Calculated properties

## monoclinic In6Ga6P9Sb2As (Pm, no. 6)
DFT (PBEsol) results
mean atomic volume: 24 Å³/atom

## B2 RuSi
DFT (PBEsol) results
unit cell dimension a: 2.915 Å
mass density: 8.663 g/cc
nearest-neighbor distance averaged over all atoms: 2.524 Å
shortest interatomic distance d_min: 2.524 Å
measured: a = 2.9 Å (α, CsCl type), density 8.5 g/cm³ (β, B2)

## w-BN (P6_3mc, no. 186), Zn substituting for B, 1 in 24
DFT (PBE) results
substitutional energy: 6.9 eV

## orthorhombic LaFe2AsN (Cmcm, no. 63)
DFT (PBEsol) results
unit cell dimension a: 3.829 Å
cell parameter along the b axis: 10.70 Å
c-axis lattice parameter: 6.826 Å
mass density: 8.066 g/cc
nearest-neighbor distance averaged over all atoms: 2.060 Å
shortest interatomic distance d_min: 1.757 Å
measured: a = 3.799, b = 11.115, c = 7.187 Å (300 K, powder X-ray diffraction, on the paper's own axes)

## cubic NiRuCuAl (F-43m, no. 216), Pd substituting for Ni, 1 in 8
DFT (PBE) results
substitutional energy: 0.2 eV

## RuRh (C2/m), (001) surface, 18.5 Å film
DFT (PBEsol) results
average DOS within approximately ±0.2 eV of the Fermi level: 1.326 states/eV per atom

## orthorhombic CoTe2 (Pnnm, no. 58), (010) face, 15.5 Å film
PET-MAD-S 1.6 (machine-learned potential) results
surface formation energy: 0.4 J m-2

## HfZrO4 (Pmmn), (010) surface, 3.6 Å film
DFT (PBEsol) results
surface formation energy: 1.0 J m-2

## orthorhombic Pb2FeNbO6 (Pmm2, no. 25)
DFT (r2SCAN) results
remark: not the ground state; doubtful: it relaxed to a cell whose proportions differ from the given one's by over 8%
maximum atom-resolved spin moment: 4.078 μB
measured: PbFe0.5Nb0.5O3 (alloy, rhombohedral perovskite, R3): ordered moment 0.8 μB (polycrystal, for Fe, 77 K, neutron diffraction)

## SrSi2 (P4132), (001) surface, 6.6 Å film
DFT (PBE) results
surface formation energy: 0.8 J m-2

## Pt3Se2Te4 (Cm), Bi substituting for Te (site 1 of 4), 4.17% Bi
DFT (PBE) results
average DOS within approximately ±0.4 eV of the Fermi level: 0.333 states/eV per atom

## monoclinic TiTaSi4 (C2, no. 5), Mo substituting for Ti, 1 in 5
DFT (r2SCAN) results
unit cell dimension a: 3.526 Å
cell parameter along the b axis: 13.84 Å
c-axis lattice parameter: 3.564 Å
average nearest-neighbor distance at the 10-coordinate dopant site: 2.652 Å
relative variation of the volume per atom: 0.228 %